Simulation summary

compound, symmetry, case, theory, remark, result, experiment
yttrium trichloride, C2/m, "2D sheet, 2 layers", rSCAN, -, theoretical smallest direct gap 5.332 eV, -
Zr2CSi, Pmc2_1, -, PBEsol, -, volume 14 Å³/atom, -
calcium magnesium silicide, -, "(11-20) slab, about 9 Å thick (on the ordered crystal's own axes), with Cd for the outermost Mg", PBEsol, -, work function 4.0 eV, -
caesium triiodide, Pnma, -, PBE0@PBE, -, theoretical band gap 3.4 eV, band gap 1.79 eV (single crystal)
GaAlN2, P4/mmm, "(110) surface, 4.1 Å film", HSE06@PBE, -, ionization energy 5.2 eV, -
SnGeSSe, R3m, "(11-20) surface, 4.0 Å film", HSE06@PBE, -, ionization energy 5.3 eV, -
CeZrO2S2, R3m, -, PBE+D3(BJ), -, formation energy -2.5 eV/atom, -
Co2Ni2Si7Ge, Fmm2, "copper substituting for silicon (Cu_Si) (site 1 of 5), 1 in 14", PBEsol, doubtful: it includes the strain energy of another functional's geometry, substitution energy 1.2 eV, -
Ga2AlN2P, Cm, -, SCAN, -, theoretical gap between filled and empty levels 0.000 eV, -
magnesium germanium nitride, P3m1, "neutral nitrogen vacancy (V_N) (next to 1 Ge and 3 Mg), under -2.25% of biaxial strain in the (0001) plane (on the ordered crystal's own axes), 36-atom cell", PBEsol, -, mean outward shift of the defect site's first shell of neighbours -0.033 Å; largest shift of a host atom 0.093 Å, -
GeGa2Te4, R3m, -, LDA, doubtful: it includes the strain energy of another functional's geometry, formation energy -0.2 eV/atom, -
In2AlP2Sb, Imm2, "(100) surface, 10.5 Å film", r2SCAN, -, electron affinity 4.2 eV, -
Cs2Rb, Fmmm, "(010) surface, 18.9 Å film", PBEsol, -, mean distance to the nearest neighbour 5.032 Å; distance between the film's outermost nuclei 15.48 Å; shortest distance between two atoms 4.977 Å, -
Cu4Zn, I4/m, "(110) surface, 8.2 Å film", revPBE, doubtful: it includes the strain energy of another functional's geometry, surface energy 1.8 J/m2, -
RuFe2Ni3, P4/mmm, "(110) surface, 7.1 Å film", PBEsol, -, net magnetic moment 1.3 μB/atom, -
W3GeSi5, Cm, "(010) surface, 4.6 Å film", PBE, -, work function 4.4 eV, -
In2AlGa2As4Sb, Cm, -, PBE, -, volume 27 Å³/atom, -
NbTiO4, Cmmm, "(010) surface, 6.8 Å film", PBE, -, theoretical band gap 0.0 eV, -
purple plague (gold dialuminide), -, "(111) surface, 10.4 Å film", WC, -, density of states within about 0.2 eV of the Fermi level 0.502 states/eV per atom, -
MgCePd, P-62m, -, r2SCAN, -, density of states within about 0.4 eV of the Fermi level 1.572 states/eV per atom; spin polarisation near the Fermi level 52.27 %; largest spin moment on one atom 0.883 μB, -
In2AsSb, P3m1, "neutral antisite antimony on the indium sublattice (Sb_In) (next to 1 As and 3 Sb), 36-atom cell", LDA, doubtful, net spin moment of the cell 0.232 μB; largest spin moment on one atom 0.064 μB, -
zinc-blende InAs, F-43m, -, PW91, -, volume 29 Å³/atom, volume 27.79 Å³/atom (diffraction)
niobium(IV) carbide, P6_3/mmc, "neutral niobium vacancy (V_Nb), 36-atom cell, Nb-rich", SevenNet-0 (machine-learned potential), -, formation energy 3.9 eV, -
TaVMoO8, -, 2D sheet, PBE, doubtful, electron affinity 7.4 eV, -
VSeTe, P-3m1, "2D sheet, 1 layer", PBE+D3(BJ), -, mean distance to the nearest neighbour 2.558 Å; height between the outermost atoms 3.355 Å; lattice constant a 3.420 Å, -
K2TaNbO6, P4/mmm, -, optB86b-vdW, doubtful: it includes the strain energy of another functional's geometry, formation energy -2.8 eV/atom, -
Sb4Se3Te3, P-1, "bismuth substituting for selenium (Bi_Se) (3-fold site), 1 in 9", MACE-MPA-0 (machine-learned potential), -, substitution energy 0.4 eV, -
Si3CGe2, I-4m2, "(100) surface, 3.7 Å film, hydrogen-capped", PBEsol, -, electron affinity 3.4 eV, -
GeSiO4, Pc, -, PBE+D3, doubtful: it includes the strain energy of another functional's geometry, formation energy -2.1 eV/atom, -
K2Na3Cl5, I4/mmm, "(100) surface, 8.4 Å film", PBEsol, -, electron affinity 1.7 eV, -
La2YLuO6, P3m1, "(11-20) surface, 5.7 Å film", PBE, doubtful: the cell's symmetry or starting geometry may have kept it from a lower structure, mean distance to the nearest neighbour 2.197 Å; distance between the film's outermost nuclei 4.614 Å; shortest distance between two atoms 2.017 Å, -
SnGeO4, Cmmm, "(010) surface, 9.8 Å film", PBEsol, -, surface energy 1.2 J/m2, -